Crystal; Space group; Case; Functional; Aqueous decomposition free energy ΔG_pbx at 0 V and pH 7 [eV/atom]; Fraction of non-O, non-H atoms dissolved or released as gas at pH 7 and 0 V [%]; Volume of O-bearing solid corrosion products normalized to the volume of material consumed (pH 7, 0 V)
LaB6; Pm-3m; pH: 7; a Pourbaix diagram (r2SCAN, with tabulated energies of ions and oxides); 2.85; 100; 0.0
TiCoGa5; P4/mmm, No. 123; pH: 7; a Pourbaix diagram (r2SCAN, with tabulated energies of ions and oxides); 1.37; 7; 1.7